Compound; Space group; System; Method; Theoretical VBM–CBM gap [eV]; observed
clinopyroxene MgGeO3; C2/c; (001) surface, 10.2 Å film; PBE0@PBE; 5.2; bulk MgGeO3 (Pbca): optical gap 5.68 eV (polycrystal, 295 K, diffuse reflectance)
Sn₂GeSi₃N₈; Pm, #6; -; HSE06@PBE; 3.3; -
rutile hafnium dioxide; P4₂/mnm, #136; -; r²SCAN+D3(BJ)-ATM; 4.5; HfO2 (phase not stated): band gap 5.6 eV
InGaAlN₃; Cm, #8; (010) surface plane, film thickness 9.7 Å; HSE06@PBE; 2.4; -